First-principles data

epsilon-FeSi (P2₁3) was studied in LAK, where its μ_spin(Fe) equals 1.91 μB.
Experimentally, CuFe2S3 (Pnma) has an ordered moment of 3.2 μB (orthorhombic cubanite, single crystal, for Fe, neutron diffraction). cubanite (CuFe₂S₃) was studied in optB86b-vdW, where its μ_spin(Fe) equals 2.63 μB.
Experiment gives CuFeS2 (I-42d) an ordered moment of 3.85 μB (chalcopyrite, tetragonal, for Fe, powder neutron diffraction). CuFeS2 (I-42d) was studied in vdW-DF2, where its μ_spin(Fe) equals 3.06 μB.
Experiment gives Fe2O4Ti (phase not stated) an ordered moment of 4.2 μB (for Fe, 4.2 K). Within PBE+D3, inverse spinel Fe₂O₄Ti (Imma) (remark: D3 may have made this false) is found to have a μ_spin(Fe) of 3.15 μB.